SrAg₂Zn₂ in #129 by DFT (PBEsol) -> volume 21.1 Å³ per atom
TaMn₂Co₃ in #65 by DFT (PBEsol) -> volume 12.2 Å³ per atom
MgHg2S3 in Cmc21 by DFT (PBEsol) -> volume 24.4 Å³ per atom
Mg3Zr4 in P63/m by EAM (force field) -> volume 22.1 Å³ per atom
InAl₃P₃Sb in #8 by DFT (PBEsol) -> volume 23.7 Å³ per atom
Fe2Pd3Ni in C2/m by PET-OMat-S (machine-learned potential) -> volume 12.9 Å³ per atom
SrMgCu₂Zn₂ in #164 by DFT (PBEsol) -> volume 19.0 Å³ per atom
Pd₄Au₄Bi in #12 by MACE-MPA-0 (machine-learned potential) -> volume 17.8 Å³ per atom
TaRhCu4 in F-43m by DFT (PBEsol) -> volume 12.4 Å³ per atom
Ca₃Pd₂In₃Ge in #189 by r2SCAN meta-GGA -> volume 23.1 Å³ per atom
NbNi2 in P63/mmc by PET-OMat-S (machine-learned potential) -> volume 13.0 Å³ per atom
LiTaCoAl in F-43m by HSE06 hybrid DFT -> volume 12.7 Å³ per atom
MgLuAlO₄ in #160 by DFT (PBEsol) -> volume 11.5 Å³ per atom
Co2AgSb4 in C2/m by HSE06 hybrid DFT -> volume 19.9 Å³ per atom
Ag₃Au in #59 by DFT (PBEsol) -> volume 16.8 Å³ per atom
Hf4ZrSc3Al12 in P1 by r2SCAN meta-GGA -> volume 18.4 Å³ per atom
chromium selenide bromide (CrSeBr) in #59 by DFT-LDA -> volume 22.0 Å³ per atom
SrAg₂Te₂ in #15 by HSE06 hybrid DFT -> volume 31.7 Å³ per atom
ytterbium dibromide (YbBr₂) in #61 by HSE06 hybrid DFT -> volume 30.9 Å³ per atom [experiment: YbBr2 (Pnnm): volume = 33.46 Å³/atom (diffraction)]
SnZn₂Sb₂ in #108 by r2SCAN meta-GGA -> volume 25.5 Å³ per atom
Pb₂Sn₂HgS₅ in #8 by PET-OMAD-S (machine-learned potential) -> volume 24.4 Å³ per atom
LaAlS₃ in #167 by HSE06 hybrid DFT -> volume 20.3 Å³ per atom
CuTa2O6 in Imm2 by SevenNet-l3i5+D3(BJ) (machine-learned potential) -> volume 12.2 Å³ per atom
Ag2S3 in Fdd2 by DFT (PBEsol) -> volume 22.2 Å³ per atom
Ca₂SF₂ in #139 by mBEEF -> volume 17.1 Å³ per atom
NaAcPb₂S₄ in #119 by DFT (PBEsol) -> volume 25.9 Å³ per atom
Y₃Pd₂Zn in #164 by DFT (PBEsol) -> volume 21.1 Å³ per atom
Ba₂Ag₃Se₂S₂ in #139 by SevenNet-l3i5 (machine-learned potential) -> volume 25.8 Å³ per atom
Mg₂La₄HgSn in #47 by r2SCAN+D3(BJ) -> volume 30.1 Å³ per atom
Si₂CGe in #8 by PET-MAD-S 1.6 (machine-learned potential) -> volume 16.0 Å³ per atom
CdSn₂I₆ in #12 by HSE06+D3 -> volume 41.0 Å³ per atom
Zr₃AuC in #63 by r2SCAN meta-GGA -> volume 18.1 Å³ per atom